Compound	Symmetry	Theory	Remark	Theoretical band-gap energy [eV]	experiment
monoclinic K3LaV2O8	C2/m	DFT-r2SCAN	-	3.9	-
trigonal aluminum arsenate	P3121	GW (G0W0 from r2SCAN)	-	8.0	-
triclinic strontium magnesium pyrophosphate	P-1	r2SCAN+rVV10	-	5.8	-
CdBrCl	Pnma	DFT-HSE06	-	3.8	-
SrYSi4N7	P63mc	DFT-r2SCAN	-	3.4	-
orthorhombic AmFeC2	Amm2	DFT-r2SCAN	-	0.0	-
LiLa2CCl2	P-3m1	DFT-r2SCAN	-	0.0	-
monoclinic LiGa3O5	C2/m	DFT-HSE06	-	4.5	-
elpasolite Cs2KInF6	-	DFT-HSE06	-	7.8	-
tetragonal Ac2PoO2	I4/mmm	DFT-HSE06	-	2.5	-
trigonal PbCuI3	P-3m1	DFT-HSE06	-	2.7	-
orthorhombic Tb5Ni2Te2	Cmcm	DFT-r2SCAN	4f levels left out	0.0	-
Cs2GeCl6	Fm-3m	DFT-HSE06	-	3.4	-
orthorhombic Au3I2Cl	Cmme	DFT-HSE06	-	2.2	-
monoclinic PdHfF8	C2/m	DFT-HSE06	-	2.8	-
tetragonal Te2At	P4/nmm	r2SCAN+rVV10	-	0.0	-
zircon-type ScAsO4	I41/amd	DFT-r2SCAN	-	4.7	-
Na3H(OH)2	C2/m	DFT-HSE06	-	5.3	-
orthorhombic rubidium triiodide	Pnma	DFT-HSE06	-	2.6	-
Ca2BiI	R-3m	r2SCAN+rVV10	-	1.3	-
Be2SiS4	I-4	DFT-HSE06	-	3.5	-
monoclinic InAlS3	Cc	DFT-r2SCAN	-	2.2	-
hexagonal NaSnN	P63mc	DFT-HSE06	-	1.8	-
2H-molybdenum ditelluride	-	r2SCAN+D4	-	0.9	band gap = 1.0 eV (indirect, bulk)
gamma-aluminum oxyhydroxide	Cmc21	DD-r2SCANH	-	9.6	-
rhombohedral La4CO4	R-3m	DFT-HSE06	-	0.9	-
Tl3AlTeI4	P1	DFT-HSE06	-	2.2	-
tetragonal rubidium tetrafluoroaluminate	P4/mbm	DFT-HSE06	-	9.5	-
orthorhombic Nd4O4Se3	Amm2	DFT-HSE06	4f levels left out	2.2	band gap = 1.87 eV (diffuse reflectance)
Na2MoO4	Fddd	DFT-r2SCAN	-	4.6	Na2MoO4 (Fd-3m): optical gap = 4.57 eV (absorption edge from [F(R)hv]^2 plot, UV-Vis diffuse reflectance)
K2H2TeO5	P-1	DFT-HSE06	-	4.5	-
tetragonal GaAl3Sb4	I-42m	r2SCAN+D4	-	1.1	-